First-principles data

| crystal | space group | case | theory | result | measured |
|---|---|---|---|---|---|
| Al3Sb2As | Cmcm | ε_[001] = +1.2%, uniaxial | r2SCAN | lattice constant a 12.05 Å; unit-cell parameter b 6.899 Å; c lattice constant 6.279 Å; ρ_calc 5.081 g/cc; average distance from each atom to its closest neighbor 2.704 Å; minimum first-shell coordination distance d_min of As 2.608 Å | - |
| Ti4N3SO | Cm | +0.8% biaxial strain in the (001) plane | r2SCAN | lattice constant a 10.15 Å; unit-cell parameter b 3.024 Å; c lattice constant 7.891 Å; ρ_calc 4.338 g/cc; average distance from each atom to its closest neighbor 2.062 Å; minimum first-shell coordination distance d_min of N 1.996 Å | - |
| RuAg2O2F4 | C2/m | - | PBEsol | lattice constant a 9.988 Å; unit-cell parameter b 5.605 Å; c lattice constant 5.412 Å; ρ_calc 5.409 g/cc; average distance from each atom to its closest neighbor 1.909 Å; β (conventional cell) 120.6 deg | - |
| Al6GaP4As3 | R3m | -0.8% biaxial strain in the (0001) plane | HSE06 | lattice constant a 3.899 Å; c lattice constant 67.64 Å; ρ_calc 3.247 g/cc; average distance from each atom to its closest neighbor 2.384 Å; minimum first-shell coordination distance d_min of As 2.413 Å; d_max from As to its first coordination shell 2.454 Å | - |
| Li4HF3 | Pm-3m | ε_[111] = -1.5%, uniaxial | HSE06 | lattice constant a 3.998 Å; ρ_calc 2.229 g/cc; average distance from each atom to its closest neighbor 1.999 Å; minimum first-shell coordination distance d_min of Li 1.999 Å; d_max from Li to its first coordination shell 1.999 Å; strain averaged over the two transverse directions 0.207 % | - |
| Ti2Mn4Al3 | P-3m1 | - | PBEsol | lattice constant a 4.171 Å; c lattice constant 7.601 Å; ρ_calc 5.747 g/cc; average distance from each atom to its closest neighbor 2.411 Å | - |
| RbAu2PSe4 | I222 | biaxially strained by +2.25% in the (001) plane | HSE06 | lattice constant a 6.582 Å; unit-cell parameter b 8.718 Å; c lattice constant 8.875 Å; ρ_calc 5.389 g/cc; average distance from each atom to its closest neighbor 2.465 Å; minimum first-shell coordination distance d_min of Se 2.239 Å | - |
| RhNiCu2Al4 | Amm2 | - | r2SCAN | lattice constant a 2.936 Å; unit-cell parameter b 5.890 Å; c lattice constant 11.76 Å; ρ_calc 6.477 g/cc; average distance from each atom to its closest neighbor 2.522 Å | - |
| Zr2WReS8 | Pmm2 | - | r²SCAN+rVV10 | lattice constant a 3.315 Å; unit-cell parameter b 12.33 Å; c lattice constant 5.863 Å; ρ_calc 5.606 g/cc; average distance from each atom to its closest neighbor 2.436 Å; minimum first-shell coordination distance d_min of Re 2.408 Å | - |
| BaLa2O4 | Cmcm | - | HSE06 | lattice constant a 3.621 Å; unit-cell parameter b 12.00 Å; c lattice constant 11.78 Å; ρ_calc 6.218 g/cc; average distance from each atom to its closest neighbor 2.434 Å | - |
| C2H7ClN4O5 | P21/c | P = 4 GPa | r²SCAN+D3(BJ) | lattice constant a 7.804 Å; unit-cell parameter b 8.873 Å; c lattice constant 9.245 Å; ρ_calc 2.187 g/cc; average distance from each atom to its closest neighbor 1.165 Å; minimum first-shell coordination distance d_min of H 1.007 Å | - |
| AgAlSeSO8 | Cm | - | HSE06 | lattice constant a 8.099 Å; unit-cell parameter b 5.177 Å; c lattice constant 7.662 Å; ρ_calc 3.870 g/cc; average distance from each atom to its closest neighbor 1.630 Å | - |
| Ni3AgSn2Sb | Cm | at 4 GPa | r2SCAN | lattice constant a 11.94 Å; unit-cell parameter b 4.090 Å; c lattice constant 4.998 Å; ρ_calc 9.141 g/cc; average distance from each atom to its closest neighbor 2.514 Å; minimum first-shell coordination distance d_min of Ni 2.469 Å | - |
| LiFeBr2I2 | C2 | biaxially strained by +0.75% in the (001) plane | HSE06 | lattice constant a 9.202 Å; unit-cell parameter b 11.29 Å; c lattice constant 6.388 Å; ρ_calc 3.312 g/cc; average distance from each atom to its closest neighbor 2.456 Å; minimum first-shell coordination distance d_min of I 2.552 Å | - |
| Mn2Fe3Al4 | P-3m1 | at 4 GPa | PBEsol | lattice constant a 4.044 Å; c lattice constant 7.353 Å; ρ_calc 6.144 g/cc; average distance from each atom to its closest neighbor 2.374 Å; minimum first-shell coordination distance d_min of Al 2.397 Å; d_max from Al to its first coordination shell 2.862 Å | - |
| hexagonal InGaO3 | P63/mmc | - | HSE06 | lattice constant a 3.321 Å; c lattice constant 12.06 Å; ρ_calc 6.705 g/cc; average distance from each atom to its closest neighbor 1.990 Å; minimum first-shell coordination distance d_min of O 1.917 Å; d_max from O to its first coordination shell 2.187 Å | a = 3.31, c = 12.039 Å (database record of J. Inorg. Nucl. Chem. 30) |